Ba2Sc2(B2O5)(BO3)2 (C2/c): theory against experiment

### Volume
| source | value | notes |
|---|---|---|
| r²SCAN | 12.33 Å³/atom | calculated |
| lab | 12.30 Å³/atom | diffraction |